Calculated properties

In experiments on CS14 (R-3m) at ambient pressure, the volume is 25.30 Å³/atom (diffraction). We ran LDA on CS₁₄ (R3̄m) (P = 1.5 GPa) and found that its cell volume per atom is 20.9 Å3/atom. When K₂BaTa₂O₇ (potassium barium tantalum oxide) (I4/mmm) (P = 4 GPa) is calculated with TPSSh, the computed smallest valence-to-conduction band gap at the same k-point is 3.377 eV. When Ba₄SbCl₅ (Immm) is calculated with HSE06, the electron effective mass m* is 0.47 m_e. We ran AM05 on ScTi2N3 (Immm) and found that its density of states N(E) averaged over approximately E_F ± 0.2 eV is 0.342 states/eV per atom. When Hf₂InC MAX phase (P = 16 GPa) is calculated with HISS, the density of states N(E) averaged over approximately E_F ± 0.2 eV is 0.186 states/eV per atom. When Sr₂WCO₆ (P1̄) is calculated with HISS, the incompressibility is 152 GPa. When alpha-ThSi2-type LaGe₂ is calculated with PBEsol (remark: without LO-TO splitting), the highest phonon wavenumber at q = 0 (without LO–TO splitting) is 219 cm^-1. We ran PET-OMat-S (machine-learned potential) on SiC (Imm2) (-0.8% biaxial strain in the (100) plane) and found that its energy difference ΔE with respect to the unstrained lattice is 2.348 meV per atom and its avg. in-plane stress (+ = tension) is -4.207 GPa.